Cr3Co (Pm-3n), uniaxial [001] strain of +1.6%
functional: DFT (r2SCAN)
mean density of states in a window of roughly ±0.2 eV centred on E_F: 0.814 states/eV per atom
spin polarization P close to the Fermi level: 9.24 %
highest spin magnetic moment among all atomic sites: 1.487 μB

Cu3Au-type Pt3In, uniaxial [110] strain of -1.6%
functional: DFT-LDA
mean density of states in a window of roughly ±0.2 eV centred on E_F: 0.725 states/eV per atom
average band velocity magnitude at E_F: 4.048 10⁵ m/s
energy relative to the unstrained structure: 3.140 meV atom⁻¹
σ_uniaxial (tensile > 0): -4.114 GPa

V4Mo3Mn (P4/mmm)
functional: DFT (r2SCAN)
mean density of states in a window of roughly ±0.2 eV centred on E_F: 0.571 states/eV per atom

Ge4SiC5 (R3m), P = 4 GPa
functional: r2SCAN+rVV10
mean density of states in a window of roughly ±0.2 eV centred on E_F: 0.152 states/eV per atom

Ti3In2 (R-3m)
functional: LAK
remark: doubtful
mean density of states in a window of roughly ±0.2 eV centred on E_F: 0.614 states/eV per atom
spin polarization P close to the Fermi level: -36.86 %
highest spin magnetic moment among all atomic sites: 0.928 μB

TiTaCo (Fmmm), +1.5% isotropic strain within the (010) plane
functional: DFT (PBEsol)
mean density of states in a window of roughly ±0.2 eV centred on E_F: 1.153 states/eV per atom
energy relative to the unstrained structure: 4.907 meV atom⁻¹
⟨σ_∥⟩ (tension positive): 3.625 GPa

L10 CoPt (P4/mmm), -1.5% biaxial strain in the (001) plane
functional: PBEsol+SOC
mean density of states in a window of roughly ±0.2 eV centred on E_F: 1.065 states/eV per atom
highest spin magnetic moment among all atomic sites: 1.753 μB
maximum absolute site-resolved orbital moment m_orb: 0.088 μB
measured: CoPt (P4/mmm): ordered moment 1.7 μB (for Co, on a powder)

rock-salt TiC (Fm-3m)
functional: rSCAN
mean density of states in a window of roughly ±0.2 eV centred on E_F: 0.128 states/eV per atom